| compound | space group | case | experiment | functional | remark | result |
|---|---|---|---|---|---|---|
| tetragonal LaMnZn₂ | P4/mmm, tetragonal | opposite spins on successive (001) layers | - | PBEsol | - | ρ_calc 7.326 g/cc; mean nearest-neighbor separation 2.768 Å |
| tetragonal zinc orthogermanate | I4̄2d, tetragonal | keeping the Zn₂SiO₄ lattice | unstrained Zn2GeO4 (R-3): band gap = 4.68 eV | HSE06@PBE | - | calculated minimum direct band gap 4.058 eV |
| Au7In3Sn2Bi3 | P3m1 | - | - | r²SCAN | doubtful: it includes the strain energy of another functional's geometry | enthalpy of formation -0.03 eV/atom |
| YTaO4 | P-4m2 | - | YTaO4 (P2/c): volume = 12.22 Å³/atom (diffraction) | PBEsol | - | cell volume per atom 11.2 Å³/atom |
| orthorhombic NiPRe | Pnma, orthorhombic | - | - | PET-OMat-S (machine-learned potential) | - | lowest optical phonon frequency at Γ (imaginary shown as negative) 92.71 cm^-1 |
| cubic ordered Ba₀.₅Sr₀.₅ZrO₃ | Fm3̄m, cubic | - | - | MACE-MPA-0+D3(BJ) (machine-learned potential) | - | enthalpy of formation -3.45 eV/atom |
| tetragonal CNNb₂ | P4/nmm, tetragonal | uniaxial [001] strain of +1.5% | - | PET-MAD-S 1.6 (machine-learned potential) | - | cell volume per atom 11.2 Å³/atom |
| hexagonal ordered W₀.₅Mo₀.₅S₂ | P6̄m2, hexagonal | - | - | LDA | - | cell volume per atom 17.1 Å³/atom |